Simulation summary

crystal  symmetry  system  observed  theory  result
rutile SnO2  P42/mnm  started as rutile  C44 = 103.1 GPa (single crystal, 300 K)  r2SCAN meta-GGA  elastic stiffness coefficient c44 99.51 GPa
Ag2Bi intermetallic  #191  -  -  PBE+D3(BJ)  average volume per atom 21.9 A^3/atom